| compound | space group | method | cell volume per atom [Å^3/atom] | observed |
|---|---|---|---|---|
| YSn | I4₁/amd, no. 141 | DFT (r2SCAN) | 27.6 | - |
| MgAgSb (magnesium silver antimonide) | P4/nmm, no. 129 | DFT (r2SCAN) | 22.4 | MgAgSb (I-4c2): volume 22.27 Å³/atom (diffraction) |